Computed values

PBE+D3(BJ) predicts that indium monosulfide (space group P-6m2, no. 187) has a lowest optical phonon at the zone centre (negative if imaginary) of 22.48 cm⁻¹.

PBE+U gives BaSr2V6O18 (space group C222, no. 21) a lattice constant a of 8.527 Å, a lattice constant b of 12.81 Å and a lattice constant c of 7.811 Å.

GGA-PBE predicts that marcasite iron disulfide has a volume of 13.6 Å³/atom. In the lab, it shows a volume of 13.61 Å³/atom (diffraction).

GGA-PBEsol predicts that PbGe4 (space group I-4m2) (+2.4% biaxial strain in the (001) plane) (remark: doubtful) has a density of states within about 0.2 eV of the Fermi level of 0.136 states/eV per atom.

GGA-PBEsol gives InSc2N3 (space group I4/mmm) an energy of formation of -1.32 eV/atom.

DFT-LDA predicts that Sr2HfLaO6 (space group Fm-3m, no. 225) has a volume of 15.6 Å³/atom.

GGA-PBEsol predicts that Mn3GaN (space group Pm-3m) (spins ferromagnetic) has a density of states within about 0.4 eV of the Fermi level of 0.768 states/eV per atom, a spin polarisation near the Fermi level of -16.40 % and a largest spin moment on one atom of 0.871 μB. In experiments on Mn3GaN (cubic, Pm-3m), the ordered moment is 2.34 μB (for Mn, 4.2 K).

GGA-PBEsol gives Zn2SnSiO6 (space group R3, no. 146) (biaxially strained by +2% in the (11-20) plane) an energy relative to the unstrained cell of 8.043 meV/atom and a mean in-plane stress, positive in tension of 6.645 GPa.

GGA-PBEsol predicts that Zn4STe3 (space group Pmm2, no. 25) has a volume of 25.6 Å³/atom.

GGA-PBEsol predicts that SrTi2SnS6 (space group P4/mmm, no. 123) has an energy of formation of -1.15 eV/atom.

PET-OMat-S (machine-learned potential) gives TiMo2NbO8 (space group Cmm2, no. 35) (remark: doubtful: it relaxed to a cell whose proportions differ from the given one's by over 8%) a volume of 11.9 Å³/atom.

DFT-LDA gives boron antimonide (space group F-43m, no. 216) a shear modulus (Hill average) of 91.61 GPa, a Young's modulus (Hill average) of 215.9 GPa, an elastic constant C11 of 204.1 GPa, an elastic constant C12 of 65.76 GPa and an elastic constant C44 of 110.5 GPa.

DFT-LDA gives CuAlSiSe4 (space group I-4, no. 82) (biaxially strained by -1.5% in the (001) plane) a volume of 21.6 Å³/atom.

GGA-PBEsol predicts that InSbNi2O6 (space group R3, no. 146) (biaxially strained by +2% in the (0001) plane) has a largest spin moment on one atom of 1.399 μB, an energy relative to the unstrained cell of 7.611 meV/atom and a mean in-plane stress, positive in tension of 5.551 GPa. In experiments on unstrained InSbNi2O6 (trigonal corundum-related Ni3TeO6 type, R3), the ordered moment is 1.89 μB (for Ni, 1.7 K, neutron powder diffraction).

PET-OMAD-S+D3(BJ) (machine-learned potential) gives Al4Te2SeS (space group P3m1, no. 156) a volume of 25.3 Å³/atom.

PET-MAD-S 1.6 (machine-learned potential) gives HfZrN2 (space group P4mm, no. 99) (biaxially strained by -1% in the (001) plane) an energy relative to the unstrained cell of 4.215 meV/atom and a mean in-plane stress, positive in tension of -5.830 GPa.

GGA-PBE gives BaSrAl8 (space group Cmmm) a lattice constant a of 6.373 Å, a lattice constant b of 11.31 Å, a lattice constant c of 6.409 Å, a density of 3.169 g/cm³ and a mean distance to the nearest neighbour of 2.837 Å.

GGA-PBE predicts that Ga2NSb (space group P3m1, no. 156) (remark: doubtful) has a mean Fermi velocity of 4.703 10⁵ m/s.

PET-OMat-S (machine-learned potential) predicts that TaNbN2 (space group Fdd2, no. 43) has a shear modulus (Hill average) of 220.3 GPa, a Young's modulus (Hill average) of 541.2 GPa, a highest zone-centre vibration of the computed cell of 643.8 cm⁻¹, an energy relative to the Pmm2 order of -1.211 meV/atom, a Poisson's ratio (Hill average) of 0.228 and a longitudinal speed of sound in a polycrystal of 7.423 km/s.

GGA-PBEsol gives Nb2Mo2CP3 (space group P3m1, no. 156) a density of 7.313 g/cm³, a mean distance to the nearest neighbour of 2.377 Å, a lattice constant a of 3.142 Å, a lattice constant c of 12.82 Å and a mean distance from the P site to its 6 nearest neighbours of 2.469 Å.

HSE06@PBE predicts that Sn3GeO8 (space group Cmmm, no. 65) (+1% strain applied along the [010] axis) has a calculated band gap of 2.63 eV.

GGA-PBEsol gives post-perovskite calcium iridate (biaxially strained by +0.8% in the (001) plane) a net moment of 0.11 μB/atom. As measured, unstrained CaIrO3 (Cmcm) has a saturation moment per atom of 0.008 μB (polycrystal, 5 K, SQUID magnetometry).

GGA-PBE predicts that cubic perovskite cesium lead bromide (remark: without LO-TO splitting) has a top optical phonon of 71 cm-1.

r²SCAN gives Pt2GaAl2 (space group P3m1, no. 156) a density of states within about 0.2 eV of the Fermi level of 0.165 states/eV per atom.